Simulation summary

At the PBEsol level, the (001) surface of RhCo [C2/m] (7.9 Å film) shows a density of states within about 0.2 eV of the Fermi level of 1.454 states/eV per atom, a spin polarisation near the Fermi level of -32.60 % and a largest spin moment on one atom of 1.922 μB.
Measurements on VSe2 (P-3m1) find a work function of 5 eV (film, 1 layer, 300 K, synchrotron photoemission). At the r2SCAN+rVV10 level, a sheet of VSe2 [P-3m1] (5 layers) shows a work function of 5.21 eV.
As measured, As2S3 (phase not stated) has a smallest direct gap of 2.8 eV (single crystal, absorption). According to r2SCAN, As2S3 [P-1] has a calculated smallest direct gap of 2.070 eV.
According to r2SCAN+rVV10+SOC, a neutral Sb vacancy (site 1 of 6) in Ga3AlSb4 [Cm] (32-atom cell, from the pure elements) (remark: doubtful: it includes the strain energy of another functional's geometry) has a formation energy of 3.23 eV.
According to WC, CNb$_2$Si [P4/mmm] has a density of states within about 0.4 eV of the Fermi level of 0.522 states/eV per atom.
According to PBEsol, AlB$_2$GaN$_4$ [Cm] has a volume of 8.3 Å³ per atom.
According to HSE06@PBE, the (110) thortveitite-type magnesium diarsenate surface (5.1 Å film) has a calculated smallest direct gap of 5.327 eV.
At the PET-MAD-S 1.6 (machine-learned potential) level, AsNbPTa [Imm2] shows a formation energy of -0.88 eV per atom.
At the PBEsol level, Ge$_2$IrRu [Pmn2$_1$] shows a calculated band gap of 0.00 eV.
When CsI (Pm-3m) is measured, the electron affinity is 0.1 eV. At the PBE+D3(BJ) level, the (110) CsCl-type caesium iodide surface (15.9 Å film) shows an electron affinity of 1.41 eV.
At the PBE level, the (001) surface of PdAu2 [Cmcm] (6.2 Å film) (remark: doubtful) shows a density of states within about 0.2 eV of the Fermi level of 0.490 states/eV per atom.
According to PBE+D3(BJ), AlIn$_7$S$_3$Se$_3$Te$_2$ [P3m1] has a formation energy of -0.45 eV per atom.